First-principles data

| formula | symmetry | case | method | remark | result | measured |
|---|---|---|---|---|---|---|
| FeGa2S4 | P-3m1 | - | HSE | - | calculated lowest direct bandgap 1.89 eV | - |
| tetragonal NbOBr3 | P-421m, No. 113 | - | r2SCAN+rVV10 | - | self-trapped hole level depth 1.52 eV; energy gain upon hole self-trapping 0.372 eV | - |
| Ag2HgSiTe3Se | Cm | Si vacancy | the study of a defect in DD-RSH-CAM (with r2SCAN+rVV10's lattice and size correction) | - | E_C − E_D (DD-RSH-CAM) 1.04 eV; DD-RSH-CAM acceptor transition level of the defect relative to the valence band maximum 0.93 eV; min(E_T − E_V, E_C − E_T) for the deepest defect level in DD-RSH-CAM 0.14 eV | - |
| tetragonal Ti3YBa2O8 | P4/mmm, No. 123 | - | r²SCAN | the magnetic order is undecided | total magnetic moment per atom 0.02 μB per atom | - |
| Ni2P2O7 | C2/m | face: (3 1 -2) | r2SCAN+U | - | area-averaged γ of the equilibrium crystal shape (ECS) 0.76 J m-2; sphericity (Wulff construction) 0.86 | - |
| hexagonal SnHf4C3 | P63/mmc, No. 194 | - | r2SCAN+rVV10 | - | bulk elastic modulus 188 GPa | - |
| trigonal CoLa8BaSi6O26 | P3, No. 143 | - | r2SCAN+U | - | bulk elastic modulus 121 GPa | - |
| HeCo12Al38 | Cm | no spin | r²SCAN | - | atomic volume 14.0 Å^3/atom | - |
| alpha-Sc | - | spin-paired calculation | r2SCAN+rVV10 | - | atomic volume 24.7 Å^3/atom | Sc (P63/mmc): volume = 24.97 Å³/atom (diffraction) |
| tetragonal MgLaGeSi | I41/amd, No. 141 | - | r²SCAN | - | total magnetic moment per atom 0.00 μB per atom | - |
| InGaBi2 | I-42d | (110) surface | r²SCAN | - | WF 4.18 eV | - |
| tetragonal Ru2CaB2 | I4/mmm, No. 139 | B_i defect | r²SCAN | - | B binding energy (one added atom) -0.79 eV; relaxation volume of one B interstitial -8.5 Å3; ΔM_tot of the cell on adding one B atom 0.00 Bohr magnetons | - |
| monoclinic In15Cd8CuBr32 | Cm, No. 8 | - | HSEsol | - | total magnetic moment per atom 0.00 μB per atom | - |
| rhombohedral WIn6O12 | R-3, No. 148 | - | HSE | - | total magnetic moment per atom 0.00 μB per atom | - |
| cubic Fe17Mn12(110) | I-43m, No. 217 | - | r²SCAN | - | surface energy 2.07 J m-2 | - |
| orthorhombic SnIn2O5 | Pnma, No. 62 | - | r²SCAN | - | G 64 GPa; modulus of elasticity in tension 173 GPa | - |
| La4Bi2Te | I-42d | (301) surface | r²SCAN | - | surface energy 0.78 J m-2 | - |
| orthorhombic ZnCd2Te2Se | Cmc21, No. 36 | - | r2SCAN+rVV10 | - | G 17 GPa; modulus of elasticity in tension 45 GPa | - |
| rhombohedral InSc3O6 | R3, No. 146 | - | r²SCAN | - | formation enthalpy -3.31 eV per atom | - |
| hexagonal Bi2Sr3Na3P | P-62m, No. 189 | - | r2SCAN+rVV10 | - | atomic volume 30.4 Å^3/atom | - |
| triclinic Mo7RhSe16 | P1, No. 1 | - | r2SCAN+rVV10 | - | mass per unit volume 6.79 g/cc; E_compound − E_competing phases 93 meV atom⁻¹; cohesive energy per atom 4.43 eV per atom | - |
| monoclinic SnHfO4 | P2/c, No. 13 | - | G0W0@r2SCAN | - | calculated minimum direct gap minus fundamental gap from G0W0, excluding exciton binding 0.06 eV | - |
| monoclinic In2HgCu2S5 | Cm, No. 8 | Zn_Cu defect | the study of a defect (r2SCAN, against HSE06's band edges) | - | ΔH_f of the defect at E_F = E_VBM + E_g/2 in its most favorable growth limit 0.09 eV | - |
| Nb3SiN | Cmcm | (131) surface | r²SCAN | - | surface energy 2.02 J m-2 | - |
| monoclinic ZnAgB4C16N16(001) | C2/m, No. 12 | - | r2SCAN+rVV10 | - | surface energy 0.22 J m-2 | - |
| zinc-blende CdSe | F-43m | - | GGA-PBEsol | - | bulk elastic modulus 52 GPa | CdSe (P63mc): bulk modulus = 55 GPa |
| CsKPb2Cl6 | Amm2 | - | r2SCAN+rVV10 | - | mass per unit volume 3.93 g/cc; E_compound − E_competing phases 50 meV atom⁻¹; cohesive energy per atom 3.35 eV per atom | - |
| triclinic TaZr15O32 | P1, No. 1 | - | PBE0 | - | formation enthalpy -3.55 eV per atom | - |
| monoclinic V3Y2O9 | P21, No. 4 | - | r2SCAN+U | - | mass per unit volume 4.94 g/cc; E_compound − E_competing phases 108 meV atom⁻¹ | - |
| triclinic Pd4Ge(010) | P-1, No. 2 | - | RPBE | - | surface energy 1.02 J m-2 | - |
| B4C | Cm | Mn on C's site | the study of a defect (r2SCAN, against HSE06's band edges) | - | ΔH_f of the defect at E_F = E_VBM + E_g/2 in its most favorable growth limit 3.66 eV | - |
| tetragonal InTi(101) | P4/mmm, No. 123 | - | r²SCAN | - | surface energy 1.24 J m-2 | - |